{"formula": "silicon(IV) oxide", "sg": "I41/amd, no. 141", "lab value": "SiO2 (P3121): volume 12.58 Å³/atom (diffraction)", "xc": "GGA-PBE", "volume per atom [Å3/atom]": 8.9}
{"formula": "CdCu", "sg": "Amm2, no. 38", "xc": "LDA", "volume per atom [Å3/atom]": 16.1}
{"formula": "Lu2CoIn3", "sg": "P63/mmc, no. 194", "case": "[0001] axis strained uniaxially by -1.2%", "xc": "GGA-PBEsol", "volume per atom [Å3/atom]": 20.5}
{"formula": "Nb2VN3", "sg": "P-3m1, no. 164", "case": "at a pressure of 6 GPa", "xc": "PET-MAD-S 1.6 (machine-learned potential)", "volume per atom [Å3/atom]": 9.9}
{"formula": "CuPt-type InGaAs2", "xc": "GGA-PBEsol", "volume per atom [Å3/atom]": 25.5}
{"formula": "Si5C4Ge", "sg": "Imm2, no. 44", "case": "-2.25% biaxial strain parallel to (001)", "xc": "r²SCAN", "volume per atom [Å3/atom]": 11.6}
{"formula": "Ni3Cd3AlAs", "sg": "Pmm2, no. 25", "case": "at a pressure of 5 GPa", "xc": "GGA-PBEsol", "volume per atom [Å3/atom]": 14.7}
{"formula": "ScInN2", "sg": "P-3m1, no. 164", "case": "[0001] axis strained uniaxially by -2.4%", "xc": "GGA-PBE", "volume per atom [Å3/atom]": 12.1}
{"formula": "RuNiSi4", "sg": "R-3m, no. 166", "case": "at a pressure of 3 GPa", "xc": "PET-OMat-S (machine-learned potential)", "volume per atom [Å3/atom]": 14.1}
{"formula": "YSc2InN4", "sg": "I4/mmm", "case": "+0.75% uniaxial strain along [100]", "xc": "PET-MAD-S 1.6 (machine-learned potential)", "volume per atom [Å3/atom]": 12.6}
{"formula": "MnFe6Co", "sg": "P4/mmm, no. 123", "case": "-0.5% biaxial strain parallel to (001)", "xc": "PET-OMat-S (machine-learned potential)", "volume per atom [Å3/atom]": 11.3}
{"formula": "SnGeSi2O8", "sg": "P2/m, no. 10", "case": "-0.75% biaxial strain parallel to (001)", "xc": "SevenNet-l3i5 (machine-learned potential)", "volume per atom [Å3/atom]": 9.4}
{"formula": "PrPt4In", "sg": "F-43m, no. 216", "case": "+0.5% biaxial strain parallel to (001)", "xc": "MACE-MPA-0 (machine-learned potential)", "volume per atom [Å3/atom]": 19.3}
{"formula": "Sc3BN4", "sg": "C2/m, no. 12", "xc": "GGA-PBEsol", "volume per atom [Å3/atom]": 10.0}
{"formula": "CaBe2Ge2-type SrPt2As2", "case": "+3% biaxial strain parallel to (001)", "xc": "MACE-MPA-0 (machine-learned potential)", "volume per atom [Å3/atom]": 21.0}
{"formula": "zincblende gallium monoarsenide", "case": "-1% biaxial strain parallel to (001)", "lab value": "unstrained GaAs (F-43m): volume 22.59 Å³/atom (diffraction)", "xc": "LDA", "volume per atom [Å3/atom]": 22.0}
{"formula": "zincblende SnGe", "xc": "GFN1-xTB (tight binding)", "volume per atom [Å3/atom]": 28.3}
{"formula": "MgZnGeO4", "sg": "I212121, no. 24", "case": "[010] axis strained uniaxially by +1.2%", "xc": "MACE-MPA-0 (machine-learned potential)", "volume per atom [Å3/atom]": 12.7}
{"formula": "Hf2Mo3SiCN3", "sg": "Imm2, no. 44", "xc": "GGA-PBE", "volume per atom [Å3/atom]": 12.9}
{"formula": "In3Ga3Al2As8", "sg": "P3m1", "case": "-1.2% biaxial strain in the (0001) plane", "xc": "PET-OMat-S (machine-learned potential)", "volume per atom [Å3/atom]": 25.4}
{"formula": "galena (lead monosulfide)", "case": "[001] axis strained uniaxially by -1.5%", "lab value": "unstrained PbS (Fm-3m): volume 25.86 Å³/atom (120 K, diffraction)", "xc": "GGA-PBE", "volume per atom [Å3/atom]": 27.1}
{"formula": "In3AlP2N2", "sg": "Amm2, no. 38", "xc": "PET-MAD-S 1.6 (machine-learned potential)", "volume per atom [Å3/atom]": 18.7}
{"formula": "aluminium arsenide", "sg": "Pa-3, no. 205", "lab value": "AlAs (F-43m): volume 22.67 Å³/atom (diffraction)", "xc": "MACE-MPA-0 (machine-learned potential)", "volume per atom [Å3/atom]": 21.8}
{"formula": "cubic zirconium(III) nitride", "lab value": "volume 11.99 Å³/atom (diffraction)", "xc": "vdW-DF-cx", "volume per atom [Å3/atom]": 12.0}